DFT results

Q: What does r²SCAN give for the (001) surface of Mn2FeGe3 (space group Cmmm)?
A: The surface energy is 1.41 J m⁻².

Task: estimate the r²SCAN result for Ga2SiTe (space group I-42d, no. 122).
Answer: κL along a at 300 K (BTE, r2SCAN) 12.23 W m-1 K-1, lattice thermal conductivity along the b axis at 300 K (BTE, r2SCAN) 12.23 W m-1 K-1, phonon thermal conductivity along the c axis at 300 K from r2SCAN Boltzmann transport calculations 10.89 W m-1 K-1, mean free path above which phonons carry half of the heat at 300 K (Boltzmann transport, r²SCAN) 151.3 nm, κL (avg., isotopically pure, 300 K, r2SCAN-BTE) 12.17 W m-1 K-1 and r2SCAN BTE 4ph share of heat-carrying phonon scattering at T = 300 K 9.7 %

Task: estimate the GGA-PBEsol result for AlMgY3 (space group Cmcm, no. 63).
Answer: V/N 25.9 A^3/atom

Task: estimate the r²SCAN result for FeRh4Ga3 (space group P4/mmm).
Answer: formation enthalpy -0.64 eV per atom

Q: What does r2SCANh give for YPaTe4 (space group R-3m)?
A: The low-frequency dielectric constant is 25.5.

Q: What does r2SCANh give for Ta2Ra2O7 (space group Cmcm, no. 63)?
A: The V/N is 15.1 A^3/atom.

Task: estimate the r2SCAN+rVV10 result for In3AsP2 (space group Imm2, no. 44).
Answer: formation enthalpy -0.35 eV per atom

Q: What does r²SCAN give for Sc2HfO5 (space group Pnma)?
A: The formation enthalpy is -3.71 eV per atom.

Task: estimate the G0W0@r2SCAN result for IrCaB (space group Pnma, no. 62) (start: r²SCAN).
Answer: inelastic lifetime τ of 2 eV electrons in the G0W0 approximation 5.7 fs, electron inelastic mean free path λ at 2 eV in the G0W0 approximation 1.52 nm, G0W0 hole lifetime at 2 eV 3.9 fs, hole IMFP at 2 eV (G0W0) 0.6 nm and electron inelastic mean free path λ at 5 eV in the G0W0 approximation 0.5 nm

Q: What does r²SCAN give for the (10-10) surface of TiCrC2 (space group P63/mmc)?
A: The surface energy is 2.08 J m⁻².

Task: estimate the r²SCAN result for a (10-1)-oriented surface of CoCe2Si2 (space group C2/m, no. 12).
Answer: surface energy 1.13 J m⁻²

Q: What does r2SCAN+rVV10 give for a (100)-oriented surface of ZrPbO4 (space group P2/c, no. 13)?
A: The surface energy is 1.62 J m⁻².

Task: estimate the r²SCAN result for Bi5Sc6Te (space group P-62m, no. 189).
Answer: G-modulus 39 GPa and Young's modulus (Y) 97 GPa

Q: What does HSE give for AgCuZnSiTe4 (space group I-4) (no spin)?
A: The formation enthalpy is -0.29 eV per atom.

Task: estimate the Boltzmann transport with scattering in proportion to the density of states (r2SCAN's bands fitted to HSE06's, with spin-orbit coupling) result for Cu2BaGeS4 (space group P3121, no. 152) (temperature: 900, bands: hse06, doping: 19).
Answer: Seebeck coefficient α at 900 K for 10¹⁹ cm⁻³ electron doping with relaxation time τ ∝ 1/DOS -369 uV/K and Seebeck coefficient α at nh = 10¹⁹ cm⁻³ and T = 900 K with relaxation time τ ∝ 1/DOS 412 uV/K

Q: What does r2SCAN+rVV10 give for a (110)-oriented surface of ordered HgSe0.75S0.25 (space group Pmn21, no. 31)?
A: The ionisation energy is 5.49 eV.

Task: estimate the r²SCAN result for Nd2LiS3 (space group Immm, no. 71).
Answer: G-modulus 39 GPa and Young's modulus (Y) 98 GPa

Q: What does r²SCAN give for Hf2TiO6 (space group P42/mnm)?
A: The κL along the highest-κ direction at 300 K (r2SCAN, BTE) is 8.28 W m-1 K-1.

Q: What does HSE give for YHS (space group P-6m2, no. 187) (temperature: 300)?
A: The BTE-predicted c-direction phonon thermal conductivity κph at 300 K in HSE06 is 23.85 W m-1 K-1.

Task: estimate the r2SCAN+rVV10 result for Al2Ca5Sb6 (space group Pbam, no. 55).
Answer: G-modulus 28 GPa and Young's modulus (Y) 69 GPa
Experimentally, it has a shear modulus of 24.8 GPa (polycrystal, 300 K, ultrasonic sound velocities).

Q: What does r²SCAN give for HfS2 (hafnium(IV) sulfide) (space group Pnma, no. 62)?
A: The D_calc is 7.51 g/cm^3, the formation energy ΔEcp relative to the most competing phases is 237 meV/atom and the atomization energy per atom is 5.66 eV per atom.
In the lab, HfS2 (hexagonal, P-3m1) shows a density of 6.03 g/cm³ (theoretical density).

Task: estimate the r²SCAN result for Cr3BO6 (space group Pnma, no. 62).
Answer: TD-DFT optical penetration depth δp at λ = 30.4 nm 13.6 nm, TD-DFT optical penetration depth δp at λ = 58.4 nm 6.4 nm, R(30.4 nm) from TDDFT 1.21 % and R(58.4 nm) from TDDFT 12.1 %

Task: estimate the r2SCAN+rVV10 result for a (11-2)-oriented surface of Au2SrSb2 (space group P21/m, no. 11).
Answer: work function φ 4.12 eV

Q: What does r²SCAN give for ordered Sr0.25Ca0.75SnO3 (space group Pm, no. 6)?
A: The V/N is 12.6 A^3/atom.

Task: estimate the r²SCAN result for Sc3ZrN4 (space group Cmmm) (wavelength: 633, thickness: 10).
Answer: minimum ħω_p over polarizations 4.96 eV, median-to-maximum ratio of the plasma frequencies along the three principal axes 1, photon-energy span of the optically clear window above the lowest-lying plasmon mode 0.81 eV, reflectance at 633 nm 1 %, negative of the ratio of the real to the imaginary part of the permittivity at 633 nm 0.00 and CIELAB lightness 38

Task: estimate the Boltzmann equation in PET-MAD, on a structure that the potential relaxed and DFT didn't result for InNbO4 (space group P2/c) (temperature: 300).
Answer: proportion of lattice thermal conductivity due to interband phonon tunnelling at 300 K (Boltzmann transport, machine-learned interatomic potential) 4.48 %, four-phonon scattering rate normalized to the total rate for heat-carrying phonons at 300 K (BTE with MLP force constants) 4.7 %, Λ at κ_cum/κL = 0.5 (MLP-based phonon BTE, 300 K) 33.4 nm, a-axis lattice thermal conductivity at 300 K (BTE, machine-learned potential) 8.93 W m-1 K-1, lattice contribution to the thermal conductivity along b at 300 K (Boltzmann transport, ML interatomic potential) 6.27 W m-1 K-1 and lattice thermal conductivity along the c axis at 300 K (BTE, MLIP) 12.61 W m-1 K-1

Q: What does DD-r2SCANH give for MgS (magnesium monosulfide) (space group F-43m, no. 216)?
A: The computed Eg is 5.76 eV.

Q: What does r2SCAN+U give for CuAs2O6 (space group C2/m, no. 12)?
A: The computed direct band gap is 2.04 eV.

Task: estimate the r²SCAN result for the (112) surface of Pd5CuIn2 (space group P4/mmm).
Answer: work function φ 4.64 eV

Q: What does r²SCAN give for Fe2ZnCu6Si3S12 (space group I-4, no. 82)?
A: The formation enthalpy is -0.62 eV per atom.

Q: What does HSE give for Zn2AgBO4 (space group I-42m, no. 121)?
A: The computed Eg is 2.13 eV.

Q: What does HSE06 with independent particles give for chromium(III) vanadate-III?
A: The Abbe value based on the HSE06 electronic structure is 22.7, the independent-particle optical dielectric constant from the HSE06 band structure is 4.52 and the absorption coefficient α at λ = 193 nm from the HSE06 band structure is 82.21 per μm.